First-principles data

Calculations on RbO₃Br [R3m, no. 160] with GGA-PBE yield a volume of 19.7 Å³ per atom.
With r²SCAN+SOC, we obtain for AlScTe₃ [P3m1, no. 156] a hole mass (harmonic mean over directions) of 0.593 m_e.
Experimentally, BN (hexagonal (layered), P63/mmc) has a smallest direct gap of 6.42 eV (film, 300 K, photocurrent excitation spectroscopy). With HSE06@PBE, we obtain for w-BN [P6₃mc, no. 186] ([112̄0] axis strained uniaxially by +1%) a theoretical smallest direct gap of 9.892 eV.
With PET-OMat-S (machine-learned potential), we obtain for Ge2Sb2Se2Te3 [Cm] (remark: without LO-TO splitting) a highest zone-center phonon frequency of 166 cm⁻¹.